We ran r2SCANh on Ca3CdO4 [Cmmm] and found that its volume is 13 Å³/atom.
When AgMg$_{2}$GaS$_{4}$ [I$\bar{4}$2m, No. 121] is calculated with r2SCAN+rVV10, the lattice thermal conductivity along a at 300 K by the Boltzmann equation in r2SCAN is 3.63 W/(m K), the lattice thermal conductivity along b at 300 K by the Boltzmann equation in r2SCAN is 3.63 W/(m K), the lattice thermal conductivity along c at 300 K by the Boltzmann equation in r2SCAN is 2.96 W/(m K), the free path beyond which half of the heat is carried at 300 K by the Boltzmann equation in r2SCAN is 35.5 nm, the mean lattice thermal conductivity with one isotope of each element at 300 K by the Boltzmann equation in r2SCAN is 3.44 W/(m K) and the share of the heat-carrying phonons' scattering that is by four-phonon collisions at 300 K by the Boltzmann equation in r2SCAN is 23.0 %.
When melilite-type Er$_{2}$Be$_{2}$GeO$_{7}$ is calculated with HSE06 (remark: 4f levels left out), the computed least direct gap is 6.31 eV.
We ran r2SCAN on a (332)-oriented surface of Ta$_{2}$B [I4/mcm, No. 140] and found that its surface energy is 3.4 J/m2.
We ran r2SCAN on Zr$_{5}$N$_{2}$ [C2/m, No. 12] and found that its volume is 17 Å³/atom.
We ran r2SCAN+rVV10 on Chevrel phase CaMo$_{6}$Se$_{8}$ and found that its spin polarisation of the current, negative for the minority spin is 0.00 %, its root-mean-square Fermi velocity is 1.37 10⁵ m/s, its lowest plasma frequency of any direction is 1.09 eV, its resistivity times mean free path is 65.5 10⁻¹⁶ Ω m², its resistivity times mean free path, along the best axis is 60.6 10⁻¹⁶ Ω m² and its resistivity times mean free path, along the worst axis is 68.2 10⁻¹⁶ Ω m².
We ran r2SCAN+U on Ti$_{2}$O$_{3}$ [C2/c, No. 15] and found that its volume is 11 Å³/atom. Experimentally, Ti2O3 (R-3c) has a volume of 10.44 Å³/atom (diffraction).
We ran r2SCAN on Li$_{2}$Ag$_{5}$Cd$_{5}$ [C2/m, No. 12] and found that its shear modulus is 23 GPa and its Young's modulus is 63 GPa.
When inverse spinel NiFe$_{2}$O$_{4}$ [P4$_{1}$22, No. 91] (temperature: 300, grain: 20) is calculated with Boltzmann equation in the hybrid HSE06, the mean width of the phonons, as a share of their frequency, at 300 K by the Boltzmann equation in HSE06 is 1.42 % and the share of the lattice thermal conductivity that is tunnelling between modes at 300 K by the Boltzmann equation in HSE06 is 2.80 %.
When Cu$_{2}$S [P4$_{3}$2$_{1}$2, No. 96] is calculated with r2SCAN, the lattice thermal conductivity along a at 300 K by the Boltzmann equation in r2SCAN is 1.19 W/(m K), the lattice thermal conductivity along b at 300 K by the Boltzmann equation in r2SCAN is 1.19 W/(m K), the lattice thermal conductivity along c at 300 K by the Boltzmann equation in r2SCAN is 0.90 W/(m K), the free path beyond which half of the heat is carried at 300 K by the Boltzmann equation in r2SCAN is 12.3 nm, the mean lattice thermal conductivity with one isotope of each element at 300 K by the Boltzmann equation in r2SCAN is 1.10 W/(m K) and the share of the heat-carrying phonons' scattering that is by four-phonon collisions at 300 K by the Boltzmann equation in r2SCAN is 16.8 %. Experiment gives Cu2S (phase not stated) a thermal conductivity of 0.00418 W/(cm K), or 0.418 W/(m K) (293.2 K, electrical conductivity 370 S/cm) and a thermal conductivity of 0.00418 W/(cm K) (293.2 K).
We ran r2SCAN+rVV10 on a (010)-oriented surface of Pr$_{2}$Ga [Pnma, No. 62] and found that its surface energy is 1.1 J/m2.
We ran r2SCAN on YMgSn [I4/mmm, No. 139] and found that its volume is 26 Å³/atom.
We ran r2SCAN+rVV10 on SrMgCl$_{4}$ [I4$_{1}$/a, No. 88] and found that its magnetic moment is 0.0 μB/atom.
When β-MgMoO$_{4}$ [C2/m, No. 12] is calculated with G0W0@r2SCAN, before the exciton, the computed band gap by G0W0, before the exciton is 6.50 eV.
When Cd$_{2}$Si$_{2}$AsP$_{3}$ [C2, No. 5] is calculated with r2SCAN, the electron mass in the lightest direction is 0.30 mₑ, the electron mass in the heaviest direction is 0.64 mₑ, the electrons' distance to the next band at their edge is 0.56 eV, the electrons' least distance to the next band, among the states near their edge is 0.56 eV, the distance from the electrons' edge to the other spin's is 0.00 eV and the hole mass in the lightest direction is 0.22 mₑ.
We ran r2SCAN+rVV10 on InBi2Te [P4/mmm] and found that its computed band gap is 0.0 eV.
We ran Boltzmann equation in r2SCAN on ZnInPS [R3m, No. 160] and found that its share of the lattice thermal conductivity that is tunnelling between modes at 300 K by the Boltzmann equation in r2SCAN is 0.54 %, its ratio of the lattice thermal conductivity in r2SCAN at 300 K in the best direction to that in the worst is 1.22, its lattice thermal conductivity in r2SCAN at 300 K in the worst direction is 12.41 W/(m K), its mean width of the phonons, as a share of their frequency, in r2SCAN at 300 K is 2.0 % and its mean lattice thermal conductivity at 300 K by the Boltzmann equation in r2SCAN is 13.33 W/(m K).
We ran r2SCAN+rVV10 on a (100)-oriented surface of CuHg$_{2}$AlTe$_{4}$ [Pmn2$_{1}$, No. 31] and found that its surface energy is 0.3 J/m2.
When GdCu$_{4}$Ga [Cmmm, No. 65] is calculated with r2SCAN, the shear modulus is 54 GPa and the Young's modulus is 140 GPa.
When LuP3O9 [Cc] is calculated with r2SCAN+rVV10, the magnetic moment is 0.0 μB/atom.
When ZnIn$_{2}$SnO$_{6}$ [Ibca, No. 73] (temperature: 300) is calculated with HSE06, the lattice thermal conductivity in its best direction at 300 K by the Boltzmann equation in HSE06 is 5.34 W/(m K), the mean lattice thermal conductivity with one isotope of each element at 300 K by the Boltzmann equation in HSE06 is 5.22 W/(m K), the share of the heat-carrying phonons' scattering that is by four-phonon collisions at 300 K by the Boltzmann equation in HSE06 is 7.3 %, the free path beyond which half of the heat is carried at 300 K by the Boltzmann equation in HSE06 is 59.9 nm, the lattice thermal conductivity along a at 300 K by the Boltzmann equation in HSE06 is 5.10 W/(m K) and the lattice thermal conductivity along b at 300 K by the Boltzmann equation in HSE06 is 5.19 W/(m K).
When TmCr$_{4}$Al$_{8}$ [I4/mmm, No. 139] is calculated with r2SCAN, the bulk modulus is 99 GPa.
When BaGe$_{7}$N$_{10}$ [Pc, No. 7] is calculated with PBEsol, the volume is 14 Å³/atom.
When BaSi$_{7}$P$_{10}$ [P1, No. 1] is calculated with a thermal average over PBEsol's bands (fitted to HSE06's, with spin-orbit coupling), the holes' conductivity mass on HSE06's bands is 1.273 mₑ.
When MgCN$_{2}$ [R$\bar{3}$m, No. 166] is calculated with r2SCAN, the density is 2.46 g/cm³, the energy above competing phases is -317 meV/atom and the cohesive energy is 5.48 eV/atom.
We ran r2SCAN+rVV10 on the (010) surface of Ca3Ga2P4 [C2/c] and found that its surface energy is 0.8 J/m2.
When CdZn$_{4}$O$_{5}$ [I$\bar{4}$m2, No. 119] is calculated with r2SCAN, the computed band gap is 0.7 eV.
When BaMg3TiN4 [Cm] is calculated with r2SCANh (remark: without LO-TO splitting), the highest zone-center phonon is 767 cm-1.
When VSe [P6$_{3}$/mmc, No. 194] is calculated with r2SCAN, the bulk modulus is 84 GPa.
When a (102)-oriented surface of Gd$_{2}$ZrO$_{5}$ [Pnma, No. 62] is calculated with r2SCAN, the surface energy is 1.1 J/m2.
We ran PBEsol, from the optical spectrum on CaRhBi2 [P4/nmm] (wavelength: 633, thickness: 10) and found that its plasma energy of the free electrons is 5.13 eV.
We ran r2SCAN+U on Fe$_{2}$WO$_{6}$ [P4$_{2}$/mnm, No. 136] and found that its shear modulus is 101 GPa and its Young's modulus is 262 GPa.